Simulation summary

## Na2H4NiSe2O10 (P-1), under biaxial strain of +2% in the (100) plane
mBJ results
largest local spin magnetic moment μ_spin: 1.845 μB

## Mg6SeTe5 (P3m1)
HSEsol results
calculated energy band gap: 2.72 eV

## KLi2AsO4 (I-42m)
PBEsol results
volume: 12.4 A^3/atom

## Mg3SiO5 (R3m)
rigid-ion Morse (force field) results
volume: 11.6 A^3/atom

## zirconium(IV) oxide (ZrO2) (P42/nmc), under biaxial strain of -3.6% in the (110) plane
PBE results
volume: 10.9 A^3/atom
experiment: unstrained ZrO2 (P42/nmc): volume 11.13 Å³/atom (diffraction)

## GaSc5N6 (gallium scandium nitride) (P-6m2)
PBEsol results
volume: 12.9 A^3/atom

## Janus SnSSe (P3m1), -1% biaxial strain in the (0001) plane
LDA results
calculated energy band gap: 0.63 eV
experiment: SnSSe (alloy, P-3m1): band gap 1.59 eV (nanostructure, diffuse reflectance)

## Sr2MgB2O6 (C2/m), under biaxial strain of -0.75% in the (010) plane
PBE results
elastic strain energy: 1.027 meV atom⁻¹
mean in-plane stress σ∥ (positive = tensile): -1.552 GPa

## TiN (P63/mmc)
PET-OMat-S (machine-learned potential) results
E_form: -1.69 eV per atom
experiment: TiN (NaCl type, Fm-3m): formation enthalpy -81 kcal/mol

## MgAl intermetallic (R-3m)
AM05 results
calculated energy band gap: 0.00 eV
experiment: MgAl (phase not stated): band gap 0 eV (metallic, no gap)

## VHfCN (R3m), under biaxial strain of -0.5% in the (0001) plane
WC results
density of states within about 0.2 eV of the Fermi energy: 0.426 states/eV per atom
mean Fermi speed: 4.176 10⁵ m/s
elastic strain energy: 0.752 meV atom⁻¹
mean in-plane stress σ∥ (positive = tensile): -2.890 GPa

## In3AlGa2Se6 (indium aluminum gallium selenide), 2D sheet, biaxial in-plane strain ε = +2.4%
rVV10 results
electron effective mass m*: 0.17 m_0

## Co2RhAl intermetallic (Immm)
PBE results
magnetization M: 0.88 μB per atom

## CuGaBr4 (copper gallium bromide), 2D sheet, biaxial in-plane strain ε = +1%
MACE-MPA-0 (machine-learned potential) results
elastic strain energy: 0.904 meV atom⁻¹
average in-plane stress (tensile positive): 0.330 N/m

## Ta2WMo2 (Fmmm), -1.5% biaxial strain in the (001) plane
PBEsol results
density of states within about 0.2 eV of the Fermi energy: 0.534 states/eV per atom
elastic strain energy: 9.842 meV atom⁻¹
mean in-plane stress σ∥ (positive = tensile): -6.448 GPa

## YScInN3 (yttrium scandium indium nitride) (I4mm)
PET-OMAD-S (machine-learned potential) results
VRH shear modulus G: 104.5 GPa
Hill Young's modulus EH: 260.1 GPa
stiffness matrix element C11: 319.1 GPa
stiffness matrix element C12: 74.25 GPa
stiffness matrix element C13: 118.9 GPa
stiffness matrix element C33: 266.0 GPa